Computed values

r2SCAN run on rhombohedral Al2PbZrO6 [#146], R3 site ordering, fraction of unlike pairs = 100% finished: volume = 10.8 Å^3/atom
PBEsol run on monoclinic Cu4Cd2Ge2SeSTe6 [#8], under biaxial strain of +3% in the (001) plane finished: volume = 26.9 Å^3/atom
PBEsol run on CsSn4Bi3 [P4/mmm] finished: volume = 36.2 Å^3/atom
PET-OMAD-S (machine-learned potential) run on tetragonal KInSe2 [#122] finished: volume = 32.1 Å^3/atom [experiment: KInSe2 (C2/c): volume = 31.17 Å³/atom (diffraction)]